Q: What does HSE06@PBE give for TaNbO5 (#1) (P1-ordered, unlike-pair fraction 33%) (remark: doubtful: the cell may not be fully relaxed)?
A: The calculated E_gap is 3.70 eV.

Task: estimate the r2SCAN result for Ba2HfRuO6 (P4/mmm) (-0.8% biaxial strain in the (001) plane) (remark: not the ground state).
Answer: a-axis length 4.061 Å, lattice constant c 8.233 Å, density ρ 7.951 g/cm³, avg. NN distance r_NN 2.193 Å, distance from barium to the closest atom in its first coordination shell 2.853 Å and maximum first-shell Ba–neighbour separation r_max 2.931 Å

Q: What does LDA give for Cr5Te8 (P-3m1)?
A: The density of electronic states g(E) within roughly 0.4 eV on either side of the Fermi level is 0.522 states/eV per atom, the spin polarization around the Fermi energy is 60.95 % and the maximum local spin moment is 2.879 μ_B.

Q: What does PBE give for Na2HgI4 (#82) (-1% (001) biaxial strain)?
A: The average electron effective mass is 0.69 m_0.

Task: estimate the PBE+U result for Li2CoAlF7 (#74).
Answer: net magnetization 0.27 Bohr magnetons per atom

Q: What does rVV10 give for ordered W0.25Mo0.75Se0.5Te1.5 (#156) (-2.4% (0001) biaxial strain)?
A: The average electron effective mass is 0.71 m_0.

Task: estimate the PET-MAD-S 1.6 (machine-learned potential) result for a nanosheet of NbS2 (at the lattice parameters of NbSe2) (remark: without LO-TO splitting).
Answer: top zone-centre optical mode 371 cm^-1

Q: What does r2SCAN give for NaO4I (I41/a) (+2.4% uniaxial strain along [110])?
A: The atomic volume is 14.1 Å^3/atom.
Experimentally, unstrained NaO4I (I41/a) has a volume of 14.18 Å³/atom (diffraction).

Task: estimate the PBEsol result for Y2GaVO7 (#8).
Answer: a-axis length 6.873 Å, lattice constant b 9.243 Å, lattice constant c 5.055 Å, density ρ 4.342 g/cm³, avg. NN distance r_NN 1.844 Å and β (conventional cell) 102.2 °

Q: What does r2SCAN give for ScAl3N4 (Cm) (+2% biaxial strain in the (100) plane, other dimensions held)?
A: The avg. NN distance r_NN is 1.927 Å, the distance from nitrogen to the closest atom in its first coordination shell is 1.860 Å and the maximum first-shell N–neighbour separation r_max is 2.154 Å.

Q: What does HSE06 give for a sheet of TiMo3S6Se2 (remark: doubtful: the step to a band edge, which was taken from another method's bands, may not hold here)?
A: The calculated minimum direct band gap is 0.499 eV.

Q: What does AM05 give for Mn6AuInC2 (#123)?
A: The D(E_F) is 0.720 states/eV per atom, the spin polarization around the Fermi energy is -63.66 % and the maximum local spin moment is 2.735 μ_B.

Task: estimate the LDA (VWN) result for ZrS2 (#194) (remark: doubtful: it includes the strain energy of another functional's geometry).
Answer: energy relative to the Fm-3m phase -30.91 meV per atom

Task: estimate the PBE result for VMoGe2Si2 (#22).
Answer: formation energy from the elements -0.23 eV per atom

Q: What does PBEsol give for CuAl7 (#47)?
A: The atomic volume is 15.5 Å^3/atom.

Q: What does r2SCAN give for ordered MgS0.5Te0.5 (#123) (4 GPa)?
A: The calculated E_gap is 1.58 eV.

Q: What does HSE06@PBE give for Cd3SSe2 (#119)?
A: The calculated minimum direct band gap is 1.416 eV.

Q: What does PET-OMat-S (machine-learned potential) give for PdFe (C2/m)?
A: The Hill shear modulus is 72.65 GPa, the E_Hill is 194.8 GPa, the Poisson's ratio (Voigt–Reuss–Hill average) is 0.341, the longitudinal wave speed c_L in a polycrystal is 5.334 km/s, the isotropic aggregate V_S is 2.622 km/s and the θ_D from elastic constants is 375.2 K.

Task: estimate the LDA result for Sc6C5N (#12).
Answer: density ρ 4.005 g/cm³, avg. NN distance r_NN 2.244 Å, a-axis length 5.587 Å, lattice constant b 9.661 Å, lattice constant c 5.600 Å and β (conventional cell) 109.4 °

Q: What does PET-OMat-S (machine-learned potential) give for IrCu2Al3 (#123)?
A: The atomic volume is 13.4 Å^3/atom.

Q: What does LDA give for W7Ta (#12)?
A: The density of electronic states g(E) within roughly 0.2 eV on either side of the Fermi level is 0.398 states/eV per atom.

Task: estimate the LDA result for SbVP2Cl2 (P-6m2) (on the lattice of SbVP2Br2).
Answer: density of electronic states g(E) within roughly 0.2 eV on either side of the Fermi level 0.551 states/eV per atom and maximum local spin moment 0.001 μ_B

Task: estimate the PBEsol result for Ti4In2CO (#164) (-1.5% (0001) biaxial strain).
Answer: density of electronic states g(E) within roughly 0.2 eV on either side of the Fermi level 0.521 states/eV per atom, strain energy per atom 5.621 meV per atom and average in-plane stress (σ_xx + σ_yy)/2 (tensile > 0) -4.117 GPa

Task: estimate the PBEsol result for In5AlP4As2 (#8).
Answer: minimum optical phonon frequency ω_min at the Γ point (imaginary modes negative) 49.59 cm^-1